DFT results

According to PBEsol, intermetallic Ca$_2$LaCu$_4$Ga$_2$ in C2/m, no. 12 has a volume of 19.5 Å³ per atom.

According to DD-r2SCANH, NaO in P63/mmc has a calculated widest gap near the Fermi level of 6.588 eV and a calculated gap between filled and empty levels of 6.588 eV.

According to rev-vdW-DF2, a $\mathrm{Se_{i}}^{×}$ center in ordered PtSe$_{1.4}$Te$_{0.6}$ in Cm, no. 8 (45-atom supercell) has a density of states within about 0.4 eV of the Fermi level of 0.321 states/eV per atom.

According to AM05, the (10-10) surface of TaCrAlC in P63mc (10.3 Å film) (remark: doubtful) has a work function of 3.78 eV.

At the PBEsol level, hafnium nickel germanide (Hf$_8$NiGe$_3$) in P422, no. 89 shows a formation energy of -0.60 eV per atom.

At the HSE06 level, Au substituting for Nb in D022 NbAl3 in I4/mmm (1 in 9) shows a density of states within about 0.4 eV of the Fermi level of 0.154 states/eV per atom.

At the r2SCAN level, Sc$_2$SiSe(11$\bar{2}$0) surface in R$\bar{3}$m, no. 166 (thickness t = 7.6 Å) shows a calculated band gap of 0.00 eV.

Experimentally, undoped In3PAs2 (alloy, F-43m) has a band gap of 0.7 eV (0 K, transmission edge and photoluminescence). According to HSE06, a $\mathrm{V_{P}}^{×}$ center in In$_3$PAs$_2$ in P6$_3$mc, no. 186 (36-atom supercell) has a calculated widest gap near the Fermi level of 0.249 eV, a calculated gap between filled and empty levels of 0.000 eV, a net spin moment of the cell of 0.998 μB and a largest spin moment on one atom of 0.110 μB.

According to r2SCAN, yttrium indium selenide (Y$_4$InSe$_3$) in I4/mmm, no. 139 has a volume of 25.6 Å³ per atom.

According to HSE06, a $\mathrm{Se_{O}}$ center (site 2 of 5) in K$_2$N$_2$O$_5$ in P1, no. 1 (substitution level 1/20) has a calculated widest gap near the Fermi level of 3.082 eV and a calculated gap between filled and empty levels of 3.082 eV.

According to PBEsol, a $\mathrm{Ti_{Si}}^{×}$ center in TiSiO$_4$ in P$\bar{4}$2$_1$m, no. 113 (supercell size: 48 atoms, reference: pure elements) has a formation energy of -1.16 eV.

According to BEEF-vdW, ZnAcAsO(101) surface in P4/nmm, no. 129 (thickness t = 11.3 Å) has an ionization potential of 2.92 eV.

At the PBEsol+DMFT level, intermetallic FePt$_4$(110) surface in I4/m, no. 87 (thickness t = 4.3 Å) shows a largest lasting moment of a d shell in the paramagnet of 2.969 μB and a largest instantaneous moment of a d shell of 3.103 μB.

At the N12 level, a $\mathrm{O_{N}}$ center (site 2 of 4) in ordered Hf$_{0.375}$Zr$_{0.625}$N in P$\bar{1}$, no. 2 (substitution level 1/16) (remark: doubtful: it includes the strain energy of another functional's geometry) shows a substitution energy of -1.49 eV.

At the OFR2 level, a $\mathrm{Li_{Pd}}$ center (next to 3 Ca and 6 In) in intermetallic CaPdIn in P31m, no. 157 (substitution level 1/9) shows a density of states within about 0.4 eV of the Fermi level of 0.491 states/eV per atom.

According to DD-r2SCANH, potassium thallium indium oxide (K$_2$TlInO$_4$) in P2/m, no. 10 has a calculated widest gap near the Fermi level of 3.505 eV and a calculated gap between filled and empty levels of 3.505 eV.

According to r2SCAN, the (110) surface of antifluorite Li2S in Fm-3m (22.1 Å film) (remark: doubtful) has a mean distance to the nearest neighbour of 2.431 Å, a distance between the film's outermost nuclei of 19.92 Å and a shortest distance between two atoms of 2.376 Å.

At the r2SCAN+D3(BJ) level, a $\mathrm{Sb_{Hg}}$ center (site 2 of 2) in magnesium mercury zinc sulfide (MgHgZnS$_3$) in P3m1, no. 156 (substitution level 1/6) (remark: doubtful: the moment doesn't fit the electron count, so bands are partly filled on this k-mesh) shows a net spin moment of the cell of 0.778 μB and a largest spin moment on one atom of 0.083 μB.

According to AM05, barium iron indium oxide (Ba$_3$Fe$_2$InO$_9$) in P$\bar{3}$m1, no. 164 has a density of states within about 0.4 eV of the Fermi level of 0.235 states/eV per atom, a spin polarisation near the Fermi level of 0.33 % and a largest spin moment on one atom of 2.774 μB.

According to r2SCAN+D3(BJ)-ATM, a $\mathrm{Ge_{S}}$ center (site 3 of 3) in hafnium sulfide (HfS$_3$) in P2$_1$/m, no. 11 (substitution level 1/24) has a net spin moment of the cell of 2 μB and a largest spin moment on one atom of 0.577 μB.

According to r2SCAN, the (100) surface plane of iron palladium phosphide (FePdP) in P4/nmm, no. 129 (thickness t = 9.0 Å) has a mean distance to the nearest neighbour of 2.265 Å, a distance between the film's outermost nuclei of 7.957 Å and a shortest distance between two atoms of 2.214 Å.

According to r2SCAN, Na substituting for Sr in BaSrBiAt in R3m (1 in 7) has a calculated widest gap near the Fermi level of 1.232 eV and a calculated gap between filled and empty levels of 0.000 eV.

At the AM05 level, Ga$_7$As$_5$Sb$_2$ in P1, no. 1 shows a calculated gap between filled and empty levels of 0.017 eV.

Measurements on bulk BaTiO3 (tetragonal, P4mm) find a smallest direct gap of 3.05 eV (single crystal, 298 K, from k^2 extrapolation, optical absorption edge). At the HSE06 level, the (010) surface plane of barium titanium oxide (BaTiO$_3$) in C2/c, no. 15 (thickness t = 10.8 Å) shows a calculated smallest direct gap of 5.108 eV.